Simulation summary

[PBEsol+DMFT] Ni3Ir4 [I4/mmm]: largest long-lived d-shell local moment in the paramagnetic state = 0.183 Bohr magnetons, maximum short-time (τ = 0) d-shell moment = 1.053 Bohr magnetons, effective mass enhancement = 1.346
[PET-OMat-S (machine-learned potential)] scheelite-type SmAsO4, biaxial ε_∥ = -0.8%, (001) plane: atomic volume = 12.6 A^3/atom
[SCAN+rVV10] Mn2IrO4 [P2/m] (remark: doubtful: it includes the strain energy of another functional's geometry): E_f = -1.38 eV per atom
[PBEsol] Ag4Pt4Bi [I4/mmm]: C33 = 193.0 GPa, C44 = 47.16 GPa, ν_H = 0.394, isotropic aggregate V_P = 3.648 km s⁻¹, polycrystalline transverse sound velocity = 1.527 km s⁻¹, Debye temperature derived from elastic moduli = 200.9 K
[optB88-vdW] hcp Fe [P6_3/mmc], +2% axial strain in the [1-100] direction: atomic volume = 10.3 A^3/atom [experiment: unstrained Fe (Im-3m): volume 11.78 Å³/atom (diffraction)]
[HSE06+D3(BJ)] C18H10F2N2O4 [P-1], at 2 GPa: computed bandgap energy = 0.00 eV
[rev-vdW-DF2] Sc2In4Te3S5 [Pm], +0.75% shear strain between [100] and [010]: DOS within ~0.4 eV of E_F = 0.332 states/eV per atom, E(ε) − E(0) = 0.093 meV per atom, shear stress = 0.141 GPa
[r2SCAN+D3(BJ)] ordered MoSe1.5Te0.5 [P-6m2]: hole effective mass (harmonic mean over directions) = 0.860 mₑ
[PBEsol+U] GdNiO2 [P4/mmm], at p = 4 GPa: DOS within ~0.2 eV of E_F = 0.309 states/eV per atom, Fermi velocity averaged over the Fermi surface = 5.024 10⁵ m/s, DOS spin polarization near E_F = 15.61 %, largest local magnetic moment (spin contribution) = 6.877 Bohr magnetons
[r2SCAN+D3(BJ)] Hf2SnS4Se2 [P3m1], at p = 2 GPa: m_e* = 0.48 mₑ
[PBEsol] NbIrSi [F-43m]: atomic volume = 17.0 A^3/atom [experiment: NbIrSi (Pnma): volume 14.76 Å³/atom (diffraction)]
[PBEsol] Hf3SnC2 [P6_3/mmc]: DOS within ~0.4 eV of E_F = 0.245 states/eV per atom
[TPSS] Ga3Al2P4As [R3m], biaxial ε_∥ = +1%, (0001) plane: m_e* = 0.36 mₑ
[PBEsol] Mn2ZnGa [P4/mmm]: DOS within ~0.2 eV of E_F = 0.535 states/eV per atom, Fermi velocity averaged over the Fermi surface = 3.824 10⁵ m/s, DOS spin polarization near E_F = -34.17 %, largest local magnetic moment (spin contribution) = 2.621 Bohr magnetons
[rev-vdW-DF2] Pt3Si [Pm-3m]: E_f = -0.31 eV per atom [experiment: Pt3Si (phase not stated): formation enthalpy -211 kJ/mol, or -0.546 eV/atom (298 K)]
[HSE06] Cs3K2AgSb2 [R-3m], biaxial ε_∥ = -1.2%, (10-10) plane (remark: doubtful): hole effective mass (harmonic mean over directions) = 1.197 mₑ
[r2SCAN+D3(BJ)] TeS2 [P-3m1]: bulk modulus B = 32 GPa
[r2SCAN] SnHgZn2Te2Se2 [P1]: m_e* = 0.46 mₑ
[RPA@r2SCAN] SrNa2S2 [I4/mmm] (remark: doubtful: it includes the strain energy of another functional's geometry): E_f = -1.59 eV per atom
[LAK] Y2InGa2Sb5 [I4mm]: computed bandgap energy = 0.00 eV
[r2SCAN+rVV10] MgNi2 [Pnma]: E_f = 0.01 eV per atom [experiment: MgNi2 (P63/mmc): formation enthalpy -13.5 kcal/mol (298 K)]
[HSE06] SrAu3Ge [P4/nmm]: computed bandgap energy = 0.00 eV
[PBEsol] BaVBr6 [R-3]: mass density = 4.983 g/cc, mean nearest-neighbour (NN) spacing = 2.571 Å, unit-cell parameter a = 9.589 Å, unit cell dimension c = 8.382 Å, average first-shell bond length around the Br site = 2.454 Å
[LDA] NaNCO [R3m]: hole effective mass (harmonic mean over directions) = 2.375 mₑ
[MACE-MPA-0 (machine-learned potential)] Hf5Zn3 [P4/mmm]: softest optical mode frequency at q = 0 (negative if unstable) = 52.86 1/cm
[rSCAN] Ti2MoRh [Pm-3m] (remark: doubtful: it includes the strain energy of another functional's geometry): E_f = -0.55 eV per atom
[PBEsol] CoIn2TiO6 [R3], +1.5% biaxial strain in the (0001) plane: lattice strain Δd/d_0 of the (0001) planes = -1.562 %
[Stillinger-Weber (force field)] Hg2ZnSeTe2 [P3m1]: atomic volume = 29.6 A^3/atom
[WC] Hg2Zn3S2Se3 [Imm2] (remark: doubtful: the gap is so narrow that the bands may be inverted): hole effective mass (harmonic mean over directions) = 0.111 mₑ
[vdW-DF-C09] CrPd2Au6 [C2/m] (remark: doubtful: it includes the strain energy of another functional's geometry): E_f = -0.01 eV per atom
[HSE06] Ti4PbSiN2 [P2/m]: E_f = -1.03 eV per atom
[AM05] Ti2VSi3 [Amm2], -1% biaxial strain in the (010) plane: DOS within ~0.2 eV of E_F = 0.663 states/eV per atom, E(ε) − E(0) = 1.933 meV per atom, half-trace of the in-plane stress tensor (compression negative) = -2.299 GPa